DFT results

| Formula | Space group | System | Method | Remark | Result | lab value |
|---|---|---|---|---|---|---|
| ordered PtGe<sub>0.5</sub>Si<sub>0.5</sub> | P2<sub>1</sub>/m, No. 11 | - | DFT (PBEsol) | - | E<sub>f</sub> -0.62 eV per atom | - |
| w-indium(III) nitride | - | +2.4% (0001) biaxial strain | HSE03 | doubtful: the step to a band edge, which was taken from another method's bands, may not hold here | theoretical lowest direct band-gap energy E<sub>dir</sub> 0.195 eV | unstrained InN (wurtzite, P63mc): band gap 0.7 eV (298 K, approximate) |
| orthorhombic platinum monogermanide | - | -1% uniaxial deformation along [010] | r2SCAN+rVV10 | - | near-Fermi-level density of states (DOS, window half-width ≈ 0.2 eV) 0.238 states/eV per atom | - |
| rutile SnO2 | P42/mnm | - | DFT-LDA | doubtful | elastic stiffness c12 180.1 GPa | C12 177.2 GPa (cassiterite (rutile structure), 298 K) |
| GeZrO4 | R-3m | on the lattice of HfZrO4 | DFT (PBEsol) | - | hole effective mass m<sub>h</sub>* harmonically averaged over directions 1.262 m_e | - |
| palladium diarsenide | C2/c, No. 15 | - | DFT (PBEsol) | doubtful: it includes the strain energy of another functional's geometry | E<sub>f</sub> -0.27 eV per atom | - |
| InSe | - | sheet, +3% biaxial strain in its plane | r2SCAN meta-GGA | without LO-TO splitting | maximum zone-center phonon frequency (no LO-TO splitting) 217 cm-1 | - |
| AgCuAl2 | P-6m2 | -1.5% biaxial strain in the (0001) plane | DFT (PBEsol) | - | strain perpendicular to the (0001) plane 0.889 % | - |
| HfGeO4 | Cmmm | - | DFT (PBEsol) | - | hole effective mass m<sub>h</sub>* harmonically averaged over directions 1.675 m_e | - |
| Z-phase CrNNb | - | -0.5% (001) biaxial strain | rev-vdW-DF2 | - | near-Fermi-level density of states (DOS, window half-width ≈ 0.2 eV) 0.388 states/eV per atom; E(ε) − E(0) 1.228 meV atom⁻¹; mean in-plane stress σ<sub>∥</sub> (positive = tensile) -3.590 GPa | - |
| 4H-silicon | - | +3% (11-20) biaxial strain | CHGNet 0.3.0 (machine-learned potential) | - | cell volume per atom 21.1 Å³ per atom | unstrained Si (Fd-3m): volume 20.02 Å³/atom (298 K, diffraction) |
| ordered Zr<sub>0.25</sub>Ti<sub>0.75</sub>O<sub>2</sub> | C222, No. 21 | +1.6% (010) biaxial strain | DFT (PBE) | - | cell volume per atom 12.5 Å³ per atom | - |
| NaCl-type cesium fluoride | - | at 3 GPa | HSE06@PBE | - | theoretical lowest direct band-gap energy E<sub>dir</sub> 7.555 eV | - |
| titania | Fd-3m, No. 227 | -2.4% uniaxial deformation along [001] | DFT (PBE) | - | ε<sub>∞</sub> (isotropic average) 3.224; zero-frequency electronic refractive index (directional average) 1.796; birefringence (n<sub>e</sub> − n<sub>o</sub>) -0.033; lowest Γ-point phonon frequency excluding acoustic modes (imaginary reported as negative) 12.17 cm-1 | unstrained TiO2 (phase not stated): refractive index 2.9 (at 488 nm, 298 K), size of the birefringence 0.287 (single crystal); unstrained TiO2 (rutile, P42/mnm): electronic permittivity 7 |
| GaNi<sub>6</sub>Sn | P-6m2, No. 187 | +3.6% (0001) biaxial strain | DFT (PBE) | - | a 5.402 Å; c 4.057 Å; crystal density 8.757 g/cm3; nearest-neighbor distance averaged over all atoms 2.543 Å; shortest Ni–X distance (X in the first shell) 2.527 Å; longest center-to-vertex distance in the Ni coordination polyhedron 2.865 Å | - |
| ordered Al<sub>0.5</sub>In<sub>0.5</sub>Cu | P2/m, No. 10 | - | SevenNet-l3i5 (machine-learned potential) | doubtful: it relaxed to a cell whose proportions differ from the given one's by over 8% | lowest Γ-point phonon frequency excluding acoustic modes (imaginary reported as negative) -58.34 cm-1 | - |
| TiCo | P-6m2 | - | DFT-LDA | - | near-Fermi-level density of states (DOS, window half-width ≈ 0.2 eV) 1.296 states/eV per atom; Fermi-surface average of v<sub>F</sub> 2.298 10⁵ m/s | - |
| CdGaInS<sub>4</sub> | P222, No. 16 | at the lattice parameters of CdInGaSe<sub>4</sub> | DFT (PBEsol) | - | theoretical lowest direct band-gap energy E<sub>dir</sub> 1.158 eV | unstrained CdGaInS4 (phase not stated): smallest direct gap 2.85 eV (single crystal, 77 K, optical absorption edge) |
| LiCaMg2 | P4/mmm | +3.6% biaxial strain in the (001) plane, other dimensions held | SCAN | - | near-Fermi-level density of states (DOS, window half-width ≈ 0.2 eV) 0.530 states/eV per atom; mean in-plane stress σ<sub>∥</sub> (positive = tensile) 1.815 GPa | - |
| Ag<sub>6</sub>InSi | P4/mmm, No. 123 | +1.5% (001) biaxial strain | LAK | - | theoretical energy gap 0.00 eV | - |
| EuO<sub>2</sub>SSn | P4/mmm, No. 123 | - | MACE-MPA-0 (machine-learned potential) | - | elastic stiffness c44 30.85 GPa; Poisson's ratio from the Hill-averaged bulk and shear moduli 0.261; polycrystalline longitudinal elastic wave velocity v<sub>l</sub> 4.994 km/s; transverse sound velocity v<sub>t</sub> of the polycrystalline aggregate 2.839 km/s; elastic-constant Debye temperature T<sub>D</sub> 363.9 K | - |
| Cd<sub>2</sub>Li<sub>2</sub>NSb | R3m, No. 160 | - | DFT-LDA | - | theoretical energy gap 0.00 eV | - |
| tetragonal zircon BVO | - | at 12 GPa | DFT (PBEsol) | - | ΔV/V -7.774 % | - |
| O<sub>6</sub>Si<sub>2</sub>Ti | C222, No. 21 | at the lattice parameters of Si<sub>2</sub>GeO<sub>6</sub> | DFT (PBE) | - | theoretical lowest direct band-gap energy E<sub>dir</sub> 4.430 eV | - |